Simulation summary

| Formula | Symmetry | Method | Cell volume per atom [Å³/atom] | measured |
|---|---|---|---|---|
| Mg3Cr2ReO8 | P-4m2 | DFT (r2SCAN) | 10.1 | - |
| K3FeO3 | C2/m | DFT (r2SCAN) | 17.7 | volume = 18.04 Å³/atom (diffraction) |